Calculated properties

At the EAM (force field) level, CoPtPd [P3m1] (remark: without LO-TO splitting) shows a highest phonon wavenumber at q = 0 (without LO–TO splitting) of 248 cm-1.
According to DFT-PBEsol, cubic perovskite BTO (remark: without LO-TO splitting) has a highest phonon wavenumber at q = 0 (without LO–TO splitting) of 467 cm-1. As measured, BaTiO3 (tetragonal perovskite, P4mm) has a highest zone-centre phonon of 520 cm⁻¹ (powder, 300 K, Raman spectroscopy).
At the PET-OMat-S (machine-learned potential) level, RuCuAl2 [P4/mmm] (-2% (100) biaxial strain) (remark: without LO-TO splitting) shows a highest phonon wavenumber at q = 0 (without LO–TO splitting) of 436 cm-1.
At the DFT-PBEsol level, TaTiSi2 [Pmmm] (remark: without LO-TO splitting) shows a highest phonon wavenumber at q = 0 (without LO–TO splitting) of 399 cm-1.
At the DFT-PBE level, InGaN2 [R3m] (remark: without LO-TO splitting) shows a highest phonon wavenumber at q = 0 (without LO–TO splitting) of 615 cm-1.
According to DFT-PBEsol, cubic perovskite CaMoO3 (at 3 gigapascals) (remark: without LO-TO splitting) has a highest phonon wavenumber at q = 0 (without LO–TO splitting) of 735 cm-1.
At the PBE+D3+SOC level, trigonal Te [P3121] (-1% biaxial strain in the (0001) plane) (remark: without LO-TO splitting) shows a highest phonon wavenumber at q = 0 (without LO–TO splitting) of 119 cm-1. As measured, unstrained Te (P3221) has a highest zone-centre phonon of 141 cm⁻¹ (Raman at room temperature).
At the PET-OMAD-S+D3(BJ) (machine-learned potential) level, InN (indium nitride) (remark: without LO-TO splitting) shows a highest phonon wavenumber at q = 0 (without LO–TO splitting) of 571 cm-1. In the lab, InN (F-43m) shows a highest zone-centre phonon of 457 cm⁻¹ (film, Raman scattering).